| Crystal | Symmetry | Case | Theory | Remark | Result | observed |
|---|---|---|---|---|---|---|
| H2CdO2 | Cm | +2% uniaxial strain along [100], other dimensions held | mBJ | - | calculated band gap 4.11 eV | H2CdO2 (P-3m1): band gap 4.45 eV (nanostructure, 40 nm, optical absorption) |
| barium silver sulfide BaAg2S2 | P-3m1 | - | HSE06@PBE | - | calculated band gap 1.98 eV | - |
| Bi5Sb3Se12 | Pm | [100]–[010] shear strain: +5.4% | HSE06@PBE | - | calculated smallest direct gap 1.477 eV | - |
| half-Heusler MgCuBi | F-43m | - | PW91 | - | density of states within about 0.2 eV of the Fermi level 0.191 states/eV per atom; mean Fermi velocity 7.684 10⁵ m/s | - |
| demicheleite-(I) (BiSI) | Pnma | -1.5% uniaxial strain along [100] | r2SCAN+D3(BJ) | - | calculated smallest direct gap 2.108 eV | unstrained BiSI (Pnma): smallest direct gap 1.63 eV (room-temperature photoluminescence peak) |
| K2ClBr | R-3m | +0.5% biaxial strain in the (0001) plane | AM05 | - | mean electron effective mass 0.42 m_e | - |
| lanthanum gallium indium oxide La2GaInO6 | R-3 | - | LDA | - | volume 12.4 Å³/atom | - |
| zirconium molybdenum ruthenium silicide Zr2MoRu3Si3 | Amm2 | +1.5% (001) biaxial strain, out-of-plane dimension fixed | r2SCAN | - | mean distance to the nearest neighbour 2.546 Å; shortest distance from Si to its first shell of neighbours 2.419 Å; longest distance from Si to its first shell of neighbours 2.821 Å | - |
| barium titanium vanadium oxide Ba2TiVO6 | P4/mmm | - | SevenNet-l3i5 (machine-learned potential) | - | shear modulus (Hill average) 68.34 GPa; Young's modulus (Hill average) 178.5 GPa; elastic constant C11 201.7 GPa; elastic constant C12 132.6 GPa; elastic constant C13 122.7 GPa; elastic constant C33 221.4 GPa | - |
| Ga3NPAs | P3m1 | - | LDA | - | volume 17.7 Å³/atom | - |
| InSbS2 | R-3m | - | PET-OMAD-S (machine-learned potential) | - | elastic constant C44 30.87 GPa; Poisson's ratio (Hill average) 0.347; longitudinal speed of sound in a polycrystal 3.735 km/s; transverse speed of sound in a polycrystal 1.808 km/s; elastic Debye temperature 210.8 K | - |
| Ti2Ni2GeSi | P21/m | biaxially strained by -0.5% in the (010) plane | PBEsol | - | energy relative to the unstrained cell 0.626 meV/atom; mean in-plane stress, positive in tension -1.446 GPa | - |
| lithium copper chloride LiCuCl2 | R-3m | - | PW91 | - | hole mass (harmonic mean over directions) 2.002 m_e | - |
| Ge2SiN4 | P21/m | +3% uniaxial deformation along [001], cell otherwise fixed | PBE | - | mean electron effective mass 0.31 m_e | - |
| BaSrHf2O6 | P4/mmm | +2.4% shear strain between [110] and [001] | SCAN | doubtful | hole mass (harmonic mean over directions) 1.268 m_e | - |
| cadmium bismuth chloride Cd2BiCl | R3m | - | r2SCAN+D4 | doubtful: it includes the strain energy of another functional's geometry | formation energy -0.30 eV/atom | - |
| AlGaSbAs | Cm | - | PET-OMat-S (machine-learned potential) | - | elastic Debye temperature 293.8 K | - |
| TaInPCl | - | 2D sheet | PBE | - | work function 4.19 eV | - |
| gallium aluminum arsenide Ga2AlAs3 | P3m1 | biaxially strained by -0.75% in the (0001) plane | RPBE+D3(BJ) | - | mean electron effective mass 0.06 m_e | - |
| IrRh2Co9 intermetallic | P-62m | biaxially strained by +2.25% in the (0001) plane | r2SCAN | doubtful: the average over energy may be far from the value at the Fermi level itself, and can even change the other way | density of states within about 0.4 eV of the Fermi level 0.936 states/eV per atom | - |
| In5Sn intermetallic | C2/m | +1.5% (010) biaxial strain, out-of-plane dimension fixed | PET-OMat-S (machine-learned potential) | - | energy relative to the unstrained cell 3.164 meV/atom; mean in-plane stress, positive in tension 1.153 GPa | - |
| InSbSe3 | R3m | lattice parameters set to BiSbSe3 values | PBE+D3(BJ) | without LO-TO splitting | highest zone-center phonon frequency 195 cm-1 | - |
| blue gold (AuIn2) | - | - | PBEsol | - | elastic constant C44 25.75 GPa; Poisson's ratio (Hill average) 0.360; longitudinal speed of sound in a polycrystal 3.172 km/s; transverse speed of sound in a polycrystal 1.484 km/s; elastic Debye temperature 174.6 K | Debye temperature 187 K |
| CuAu-ordered GaAs0.5P0.5 | - | - | SCAN | - | lowest optical phonon at the zone centre (negative if imaginary) 92.35 cm⁻¹ | - |